Computed values

With r²SCAN+D3(BJ)-ATM, we obtain for Sn_Ga (site 2 of 3) in orthorhombic AlGa5Sb6 in Pmm2 (1 in 10) a theoretical widest gap near the Fermi level of 0.424 eV and a theoretical gap between filled and empty levels of 0.000 eV. With PBEsol+DMFT, we obtain for Ruddlesden–Popper V2Sr3O7 a largest lasting moment of a d shell in the paramagnet of 0.446 μB, a largest instantaneous moment of a d shell of 1.574 μB and a mass enhancement of the quasiparticles of 1.695. With PBEsol, we obtain for B_C (site 4 of 4) in triclinic VTa7C8 in P-1 (1 in 16) a substitution energy of 0.02 eV. With r2SCAN, we obtain for Sr2ScIr4Ge3 in P-4m2 a lattice constant a of 4.209 Å and a lattice constant c of 10.92 Å. Experimentally, undoped TiS2 (CdI2 type, P-3m1) has a band gap of 0.3 eV (single crystal). Calculations on Co substituting for Ti in 1T-TiS2 in P-3m1 (1 in 9) with r²SCAN+rVV10 yield a theoretical widest gap near the Fermi level of 0.230 eV and a theoretical gap between filled and empty levels of 0.000 eV. With r2SCAN, we obtain for Ge_Ga (next to 1 Ga, 1 S and 2 Te) in a sheet of ordered GaTe0.5S0.5 (1 in 16) (remark: doubtful) a work function of 3.90 eV. With vdW-DF3-opt1, we obtain for SbAs2Se6 in C2/c a density of states within about 0.4 eV of the Fermi level of 0.306 states/eV per atom. Calculations on Hf3TiSe8 in P-3m1 with rev-vdW-DF2 yield a volume of 24.0 Å³ per atom. Calculations on tetragonal SnSrRb2Te4 in I-42m with SevenNet-0 (machine-learned potential) yield an energy of formation of -0.95 eV per atom. With SCAN+rVV10, we obtain for Vac_Te⁰ (site 6 of 8) in trigonal Zn3CdBe4Te8 in P3m1 (48-atom cell) a theoretical widest gap near the Fermi level of 1.457 eV and a theoretical gap between filled and empty levels of 1.457 eV. With PET-MAD-S 1.6 (machine-learned potential), we obtain for N_B (site 2 of 2) in beta-MoB2 (1 in 16) a substitution energy of 3.51 eV. With HSE06, we obtain for Sc8FeCu2 in C2/m a theoretical band gap of 0.00 eV. With HSE06, we obtain for the (010) surface of Ag3MnF7 in Cm (10.6 Å film) (remark: doubtful: this k-mesh is coarse for a metal) an ionization potential of 6.97 eV. With r2SCAN, we obtain for Ca substituting for Pt (site 3 of 3) in Pt3Al in P4/mbm (1 in 24) (remark: doubtful: a label or description may not fit the structure that was computed) a lattice constant a of 5.494 Å, a lattice constant c of 7.972 Å and a change in volume per atom of 1.988 %. Calculations on monoclinic Mo4V(001) surface in C2/m (5.3 Å film) with HSE03 yield a work function of 3.75 eV. With PBEsol, we obtain for a neutral Te vacancy (site 6 of 6) in a sheet of InGa2Te3 (36-atom cell, from the pure elements) a defect formation energy of 1.70 eV. Calculations on orthorhombic ordered GaP0.4As0.6 in Imm2 with WC yield a hole mass (harmonic mean over directions) of 0.133 m_e. With PBEsol, we obtain for the (110) surface of CoNiSi in Pnma (5.9 Å film) a density of states within about 0.2 eV of the Fermi level of 0.968 states/eV per atom, a spin polarisation near the Fermi level of -39.76 % and a largest spin moment on one atom of 1.100 μB. With r2SCAN, we obtain for tetragonal In4AgZr5 in P4/mmm a volume of 21.5 Å³ per atom. Calculations on He_i⁰ in trigonal TlRuTeO6 in P312 (27-atom cell) with r2SCAN yield a density of states within about 0.4 eV of the Fermi level of 0.258 states/eV per atom, a spin polarisation near the Fermi level of -33.47 %, a net spin moment of the cell of 3.774 μB and a largest spin moment on one atom of 1.254 μB. With PBEsol, we obtain for monoclinic FeSbSe(010) surface in P2_1/c (12.1 Å film) a surface energy of 1.16 J/m². Calculations on Rb2PuO2Br4 in C2/m with PBEsol yield an energy of formation of -1.99 eV per atom. With PBEsol, we obtain for monoclinic Al2Ag3NaB2S8 in C2 an onset of strong absorption (10 per μm) of 3.020 eV, a reflectance at 589 nm of 23.16 %, a refractive index at 589 nm of 2.855, an extinction coefficient at 589 nm of 0.000, a refractive index at 193 nm of 2.418 and an extinction coefficient at 193 nm of 1.678. Calculations on TiMoSe4 in Cm with rVV10 yield an energy of formation of -0.72 eV per atom. As measured, CrGdO4 (I41/amd) has a saturation moment per atom of 1.312 μB (powder, 4 K, SQUID magnetometry at 9 T). With HSE06, we obtain for CrGdO4 zircon a net moment of 1.33 μB per atom. Calculations on Vac_Pd⁰ (14-fold site) in monoclinic Cu4Pd8La in C2/m (26-atom cell, from the pure elements) with HSE06 (remark: doubtful: it includes the strain energy of another functional's geometry) yield a defect formation energy of 1.44 eV. Calculations on a (001)-oriented slab of Ru6Mo (about 12 Å thick ({210} on the underlying cubic axes)) with r2SCAN yield a work function of 4.24 eV. Calculations on Vac_O⁰ (site 2 of 2) in monoclinic Ni2CoNaO6 in C2/m (30-atom cell, from the pure elements) with PBEsol yield a defect formation energy of 2.19 eV. With HSE06, we obtain for the (010) surface of Cu2ZnSiS3Te in Cm (11.3 Å film) a mean distance to the nearest neighbour of 2.235 Å, a distance between the film's outermost nuclei of 11.25 Å and a shortest distance between two atoms of 2.063 Å. With r2SCAN, we obtain for Ga substituting for Al in Sr3HfAl2O9 in P-3m1 (16.7% Ga) a density of states within about 0.4 eV of the Fermi level of 0.590 states/eV per atom. With SCAN+rVV10, we obtain for As_Ga in MAX-phase GaV2C (1 in 8) (remark: doubtful: it includes the strain energy of another functional's geometry) a substitution energy of 0.17 eV. Calculations on Fe_Mo in hexagonal TaMo2TiS8 in P-6m2 (1 in 6) with HSE06 (remark: doubtful) yield a net spin moment of the cell of 0.638 μB.